DFT results

We ran DFT-r2SCAN on Rb2KGa3F12 (R-3m) and found that its volume is 15.3 Å³/atom.
When Y2RhIr3Ga4 (P-4m2) is calculated with DFT-r2SCAN, the volume is 17.9 Å³/atom.
When HfTiCo2Ir2Ga2 (P-4m2) is calculated with DFT-r2SCAN, the volume is 14.2 Å³/atom.
We ran r²SCAN+U on Sr2GaUO6 (P21/c) and found that its volume is 13.6 Å³/atom.
When C9H12F9OP (R3c) is calculated with r²SCAN+rVV10, the volume is 9.7 Å³/atom.
We ran DFT-r2SCAN on Sr2NiPdP2 (P-6m2) and found that its volume is 21.0 Å³/atom.
When Nb4In2CN (P-3m1) is calculated with DFT-r2SCAN, the volume is 15.7 Å³/atom.
Experimentally, BaGeF6 (R-3m) has a volume of 13.63 Å³/atom (diffraction). We ran DFT-r2SCAN on BaGeF6 (R-3m) and found that its volume is 14.2 Å³/atom.
When RbNaOs2O8 (C2/m) is calculated with DFT-r2SCAN, the volume is 19.8 Å³/atom.
We ran DFT-r2SCAN on Al2Hf5N3 (R-3m) and found that its volume is 14.8 Å³/atom.
When KVPS5 (C2/m) is calculated with r²SCAN+rVV10, the volume is 23.6 Å³/atom.
We ran DFT-r2SCAN on K3Na2AgF9 (C2/m) and found that its volume is 15.3 Å³/atom.
We ran r²SCAN+rVV10 on Fr2SnCl4 (I4/mmm) and found that its volume is 37.9 Å³/atom.
In the lab, Ba3P3O10Br (P212121) shows a volume of 16.78 Å³/atom (293 K, diffraction). When Ba3P3O10Br (P212121) is calculated with DFT-r2SCAN, the volume is 16.9 Å³/atom.
When Ti2CrCo (Fm-3m) is calculated with DFT-r2SCAN, the volume is 14.1 Å³/atom.
When NbPt6Zn (P4/mmm) is calculated with DFT-r2SCAN, the volume is 15.2 Å³/atom.
When CoAg3Al6 (P3m1) is calculated with DFT-r2SCAN, the volume is 16.4 Å³/atom.
We ran DFT-r2SCAN on K3Sr2PaO6 (C2/m) and found that its volume is 17.8 Å³/atom.
When Ti2V2Ni (I4/mmm) is calculated with DFT-r2SCAN, the volume is 14.0 Å³/atom.
We ran DFT-r2SCAN on HfZr6Zn2 (P-1) and found that its volume is 20.9 Å³/atom.
When Na3Pa2TiSe6 (C2/m) is calculated with DFT-r2SCAN, the volume is 24.7 Å³/atom.
When Au6ZnSn2 (Cmmm) is calculated with DFT-r2SCAN, the volume is 20.0 Å³/atom.
We ran DFT-r2SCAN on Ti2RhGa3 (P63/mmc) and found that its volume is 15.3 Å³/atom.
When PbS (Fm-3m) is measured, the volume is 26.15 Å³/atom (diffraction). We ran r²SCAN+rVV10 on PbS (P21/m) and found that its volume is 29.1 Å³/atom.
We ran DFT-r2SCAN on Mg4Zn3Sb2O12 (C2/c) and found that its volume is 11.2 Å³/atom.
When InAlSe2 (C2/m) is calculated with r²SCAN+rVV10, the volume is 28.4 Å³/atom.
We ran r²SCAN+rVV10 on Ag3Cr(NH3)6(CN)6·2H2O (P-1) and found that its volume is 10.1 Å³/atom.
We ran DFT-r2SCAN on AgBiVO5 (P-1) and found that its volume is 14.5 Å³/atom.
We ran DFT-r2SCAN on BaCrTeO6 (C2) and found that its volume is 14.8 Å³/atom.
We ran DFT-r2SCAN on V6InSb (Pm-3) and found that its volume is 15.8 Å³/atom.
We ran DFT-r2SCAN on Pd8Cu3 (C2/m) and found that its volume is 14.1 Å³/atom.
We ran DFT-r2SCAN on La2CuZn (Fm-3m) and found that its volume is 25.4 Å³/atom.